## oxygen (O) in P42/mnm
r²SCAN+D3(BJ) results
length of lattice vector c: 3.384 angstrom
mass density: 1.593 g/cc
measured: O2 (solid, Pm-3n): density = 1370 kg/m³, or 1.37 g/cm³ (54.36 K, at the triple point)

## SrAgAl3Ga3 in P4mm, -1% isotropic strain within the (100) plane
r2SCAN results
length of lattice vector c: 7.950 angstrom
mass density: 5.020 g/cc
average nearest-neighbour interatomic distance: 2.676 angstrom
shortest Ag–neighbor distance in the first coordination shell: 2.595 angstrom
longest Ag–neighbour distance in the first coordination sphere: 2.668 angstrom
relative change in the (100) interplanar spacing: 0.792 %

## rhombohedral bismuth selenide in R-3m, uniaxial strain ε = -1% along [11-20]
HSE06+D3 results
length of lattice vector c: 29.62 angstrom
mass density: 7.500 g/cc
average nearest-neighbour interatomic distance: 2.879 angstrom
shortest Se–neighbor distance in the first coordination shell: 2.833 angstrom
longest Se–neighbour distance in the first coordination sphere: 3.066 angstrom
mean transverse strain ε_trans: 0.312 %
measured: unstrained Bi2Se3 (R-3m): density = 7.51 g/cm³ (298 K); unstrained Bi2Se3 (rhombohedral, R-3m): a = 4.14, c = 28.701 Å (300 K, hexagonal setting, powder XRD)

## Sr4ZnCdSi4O2S12 in P-4, +1% uniaxial strain along [100]
HSE06 results
length of lattice vector c: 6.201 angstrom
mass density: 3.150 g/cc
average nearest-neighbour interatomic distance: 2.180 angstrom
shortest Si–neighbor distance in the first coordination shell: 1.672 angstrom
longest Si–neighbour distance in the first coordination sphere: 1.673 angstrom
mean transverse strain ε_trans: -0.276 %

## C4H5N3O2 in P1, at p = 4 GPa
r²SCAN+D3(BJ) results
remark: doubtful
length of lattice vector c: 6.087 angstrom
shortest N–neighbor distance in the first coordination shell: 1.231 angstrom
measured: C4H5N3O2 (P1): a = 3.898, b = 5.723, c = 6.267 Å (single crystal, 104.8 K, single-crystal X-ray diffraction, on the paper's own axes)

## La8P3NS3 in R-3m, +2% isotropic strain within the (10-10) plane
PBEsol results
length of lattice vector c: 20.46 angstrom
mass density: 5.402 g/cc
average nearest-neighbour interatomic distance: 2.799 angstrom
shortest S–neighbor distance in the first coordination shell: 2.927 angstrom
longest S–neighbour distance in the first coordination sphere: 2.984 angstrom
relative change in the (10-10) interplanar spacing: -1.907 %

## Ti2Ta5 in I4/mmm, -2.4% isotropic strain within the (100) plane
r2SCAN results
length of lattice vector c: 22.23 angstrom
mass density: 13.50 g/cc
average nearest-neighbour interatomic distance: 2.829 angstrom
shortest Ti–neighbor distance in the first coordination shell: 2.812 angstrom
longest Ti–neighbour distance in the first coordination sphere: 3.423 angstrom
relative change in the (100) interplanar spacing: 3.301 %

## zinc nitride (Zn3N2) in R-3c
r2SCAN results
remark: doubtful
length of lattice vector c: 14.06 angstrom

## Sc2Hf2CoIrCu2 in P-4m2, +1.5% biaxial strain in the (100) plane
r2SCAN results
length of lattice vector c: 6.510 angstrom
mass density: 10.28 g/cc
average nearest-neighbour interatomic distance: 2.749 angstrom
shortest Hf–neighbor distance in the first coordination shell: 2.734 angstrom
longest Hf–neighbour distance in the first coordination sphere: 3.336 angstrom
relative change in the (100) interplanar spacing: -1.415 %

## CaBe2Ge2-type UCo2P2
PBEsol results
remark: doubtful
length of lattice vector c: 8.833 angstrom

## La2Pd3CuGa4 in P-4m2, uniaxial strain ε = -0.8% along [100]
r2SCAN results
length of lattice vector c: 10.04 angstrom
mass density: 8.073 g/cc
average nearest-neighbour interatomic distance: 2.672 angstrom
shortest Cu–neighbor distance in the first coordination shell: 2.504 angstrom
longest Cu–neighbour distance in the first coordination sphere: 2.516 angstrom
mean transverse strain ε_trans: 0.277 %

## β-CuCNS in R3m, -1% isotropic strain within the (10-10) plane
HSE06 results
length of lattice vector c: 16.26 angstrom
mass density: 2.825 g/cc
average nearest-neighbour interatomic distance: 1.474 angstrom
shortest C–neighbor distance in the first coordination shell: 1.160 angstrom
longest C–neighbour distance in the first coordination sphere: 1.160 angstrom
measured: unstrained CuCNS (3-layer polytype, R3m): a = 3.857, c = 16.449 Å (powder X-ray diffraction); unstrained CuCNS (phase not stated): density = 2843 kg/m³, or 2.843 g/cm³ (298 K)

## CsHAs2MoO9 in P21/c
r2SCAN results
remark: doubtful: two programs disagree under PBEsol
length of lattice vector c: 9.831 angstrom
⟨d⟩ from the As site to its 4 NNs: 1.694 angstrom

## V3Al2C2N3 in R3m, -3% biaxial strain in the (10-10) plane
r2SCAN results
length of lattice vector c: 34.87 angstrom
mass density: 5.448 g/cc
average nearest-neighbour interatomic distance: 1.992 angstrom
shortest C–neighbor distance in the first coordination shell: 1.986 angstrom
longest C–neighbour distance in the first coordination sphere: 2.067 angstrom
relative change in the (10-10) interplanar spacing: 1.739 %

## Ba2PBr in R-3m
HSE06 results
remark: doubtful: two programs disagree under PBEsol
length of lattice vector c: 23.70 angstrom
measured: a = 4.67, c = 23.38 Å (anti-α-NaFeO2 type)

## Al8PAs5Sb2 in R3m, -0.5% biaxial strain in the (11-20) plane
HSE06 results
length of lattice vector c: 79.74 angstrom
mass density: 3.755 g/cc
average nearest-neighbour interatomic distance: 2.458 angstrom
shortest As–neighbor distance in the first coordination shell: 2.447 angstrom
longest As–neighbour distance in the first coordination sphere: 2.482 angstrom
relative change in the (11-20) interplanar spacing: 0.305 %